{"formula": "Ta2O5", "sg": "Cmmm", "xc": "CHGNet 0.3.0 (machine-learned potential)", "average volume per atom [Å³/atom]": 14.1, "measured": "Ta2O5 (Pmmm): volume 12.73 Å³/atom (diffraction)"}
{"formula": "CoFe", "sg": "R3̄m, #166", "xc": "EAM (force field)", "average volume per atom [Å³/atom]": 11.4, "measured": "CoFe (Pm-3m): volume 11.66 Å³/atom (diffraction)"}
{"formula": "zinc-blende CdS", "sg": "F-43m", "xc": "r2SCAN meta-GGA", "average volume per atom [Å³/atom]": 25.5, "measured": "volume 24.81 Å³/atom (diffraction)"}
{"formula": "rock-salt AlN", "xc": "DFT (PBE)", "average volume per atom [Å³/atom]": 8.4, "measured": "AlN (P63mc): volume 10.43 Å³/atom (diffraction)"}
{"formula": "Al₄Cu₂NiPt", "sg": "Pmm2, #25", "xc": "DFT (PBE)", "average volume per atom [Å³/atom]": 13.4}
{"formula": "CoGe₃Ni₂Si₃", "sg": "Imm2, #44", "xc": "MACE-MPA-0 (machine-learned potential)", "average volume per atom [Å³/atom]": 14.5}
{"formula": "ordered In₀.₂₅Ga₀.₇₅Sb", "sg": "P4̄3m, #215", "xc": "PET-MAD-S 1.6 (machine-learned potential)", "average volume per atom [Å³/atom]": 30.4}
{"formula": "ordered Al₀.₂₅Ga₀.₇₅P", "sg": "P4̄3m, #215", "xc": "PET-MAD-S 1.6 (machine-learned potential)", "average volume per atom [Å³/atom]": 20.3}
{"formula": "ordered CuI₀.₂₅Cl₀.₇₅", "sg": "P4̄3m, #215", "xc": "DFT (PBEsol)", "average volume per atom [Å³/atom]": 20.4}
{"formula": "MgO₆Ti₂Zn", "sg": "R3, #146", "xc": "rigid-ion Morse (force field)", "average volume per atom [Å³/atom]": 10.5}
{"formula": "TlZn", "sg": "Amm2", "xc": "DFT (PBEsol)", "average volume per atom [Å³/atom]": 22.5}
{"formula": "HfTa2C3", "sg": "P-3m1", "xc": "DFT (PBE)", "average volume per atom [Å³/atom]": 11.6}
{"formula": "AsGa₃P₂", "sg": "Imm2, #44", "xc": "PET-OMAD-S (machine-learned potential)", "average volume per atom [Å³/atom]": 20.9}
{"formula": "CsCl-type AlRh", "xc": "DFT (PBE)", "average volume per atom [Å³/atom]": 13.6}
{"formula": "Pb2CdS2Se", "sg": "P-3m1", "xc": "SevenNet-0 (machine-learned potential)", "average volume per atom [Å³/atom]": 25.7}
{"formula": "Ga₂S₂Te", "sg": "I4₁md, #109", "xc": "DFT (PBE)", "average volume per atom [Å³/atom]": 27.0}
{"formula": "ClIn₂N", "sg": "Pmn2₁, #31", "xc": "PBE+D3(BJ)", "average volume per atom [Å³/atom]": 24.0}
{"formula": "CoNi2Cu", "sg": "Pmm2", "xc": "SevenNet-0 (machine-learned potential)", "average volume per atom [Å³/atom]": 11.1}
{"formula": "MoO₉W₂", "sg": "P3̄m1, #164", "xc": "RPBE", "average volume per atom [Å³/atom]": 14.2}
{"formula": "Na₆SSe₃Zn", "sg": "P6₃mc, #186", "xc": "r2SCAN meta-GGA", "average volume per atom [Å³/atom]": 23.5}
{"formula": "Cd2SnO4", "sg": "Pbam", "xc": "optB88-vdW", "average volume per atom [Å³/atom]": 13.3, "measured": "volume 12.51 Å³/atom (diffraction)"}
{"formula": "Cd₂HfO₆Sn", "sg": "R3, #146", "xc": "DFT (PBEsol)", "average volume per atom [Å³/atom]": 12.5}
{"formula": "NbO₃Pb", "sg": "Pm3̄m, #221", "xc": "DFT (PBEsol)", "average volume per atom [Å³/atom]": 13.2}
{"formula": "NbO₈Ti₂V", "sg": "C222, #21", "xc": "WC", "average volume per atom [Å³/atom]": 11.7}